DFT results

MoNbCo6 (P4/mmm) by PET-OMat-S (machine-learned potential) => polycrystalline shear modulus in the Voigt-Reuss-Hill approximation 116.9 GPa, isotropic Young's modulus in the Voigt–Reuss–Hill (VRH) scheme 296.8 GPa, elastic stiffness coefficient c11 319.1 GPa, elastic stiffness coefficient c12 165.1 GPa, elastic stiffness coefficient c13 161.5 GPa, elastic stiffness coefficient c33 321.3 GPa
β-Co by PBEsol => DOS within ~0.2 eV of EF 1.144 states/eV per atom, average electron speed at the Fermi level 3.727 10⁵ m/s, spin polarization around the Fermi energy -73.64 %, polycrystalline shear modulus in the Voigt-Reuss-Hill approximation 118.2 GPa, isotropic Young's modulus in the Voigt–Reuss–Hill (VRH) scheme 305.9 GPa, elastic stiffness coefficient c11 341.7 GPa; vs lab value: Young's modulus = 199.7 GPa (β (fcc), 298 K), C11 = 225 GPa (298 K); Co (hcp (A3), P63/mmc): shear modulus = 79.92 GPa
RbAgIn₂Br₈ (rubidium silver indium bromide) (P1̄), at p = 2 GPa by PBE => CBM effective mass 0.36 m_0
ordered In₀.₂₅Ga₀.₃₇₅Al₀.₃₇₅N (Pm), -1.5% (001) biaxial strain by PBE => theoretical Eg^dir 1.077 eV
AlP2N3 (C2/m), +1% biaxial strain in the (001) plane by rev-vdW-DF2 => atomic volume 12.3 Å³ per atom
SnLa2TiO6 (R-3) by mBJ => mh* (harmonic average over directions) 0.719 m_0
YSb (yttrium antimonide) (P6₃/mmc) by r²SCAN => speed of sound (shear waves, polycrystal) 2.647 km s⁻¹, Debye temperature (elastic) 278.7 K
SnSiO4 (P2), +1.6% biaxial strain in the (100) plane, other dimensions held by HSE06 => theoretical energy band gap 3.97 eV
GeSSe, sheet, on the lattice of SnSSe by PBEsol => mh* (harmonic average over directions) 0.419 m_0
NiAs-type PtSn (P6₃/mmc), ε_[112̄0] = -3%, uniaxial by LDA => DOS within ~0.2 eV of EF 0.356 states/eV per atom, average electron speed at the Fermi level 9.874 10⁵ m/s, energy difference ΔE with respect to the unstrained lattice 4.817 meV/atom, axial stress under uniaxial loading (tensile positive) -2.534 GPa
HfTiO4 (I-4m2), at 10 GPa by GW (G0W0@PBE) => theoretical energy band gap 4.01 eV; vs lab value: HfTiO4 (orthorhombic, Pbcn): optical gap = 3.42 eV (nanostructure, nanocrystalline sputtered film, allowed indirect transition, optical transmission)
Cu₄CoPtNi₂ intermetallic (P4mm) by PBE => ρ_calc 10.78 g/cc, mean nearest-neighbour distance 2.480 Å, unit-cell parameter a 2.917 Å, c-axis lattice parameter 11.33 Å, mean radius of the first coordination shell around the copper site 2.534 Å
Cd5ZnP2BiAs (Amm2), -1.5% biaxial strain in the (001) plane by MACE-MPA-0 (machine-learned potential) => energy difference ΔE with respect to the unstrained lattice 1.994 meV/atom, half-trace of the in-plane stress tensor (compression negative) -0.778 GPa
ordered Mg₀.₂₅Zn₀.₇₅O (P4̄3m) by HSE06 => theoretical energy band gap 2.93 eV; vs lab value: Mg0.25Zn0.75O (alloy, P63mc): band gap = 3.83 eV (film, optical absorption)
GeSc₂Se₂Te₂ (I4̄m2), ε_[100] = +2.25%, uniaxial by SCAN => mh* (harmonic average over directions) 0.408 m_0
Ni₃PtSi₄ (nickel platinum silicide) (Pm), applied [100]–[010] shear of +4.5% by PBE => DOS within ~0.2 eV of EF 0.307 states/eV per atom, energy difference ΔE with respect to the unstrained lattice 8.753 meV/atom, σ_shear 4.749 GPa